{"formula": "Ti2Al2N", "sg": "R-3m", "xc": "PBEsol+DMFT", "calculated band gap [eV]": 0.00}
{"formula": "tantalum (Ta)", "sg": "Im-3m", "xc": "PBEsol", "calculated band gap [eV]": 0.00, "experiment": "band gap 0 eV (a metal, no gap)"}
{"formula": "CoRhPt4", "sg": "Cmmm", "case": "(1,1) superlattice", "xc": "MS-B86bl", "calculated band gap [eV]": 0.00}
{"formula": "Nb2AsP", "sg": "Cm", "xc": "mBJ", "calculated band gap [eV]": 0.00}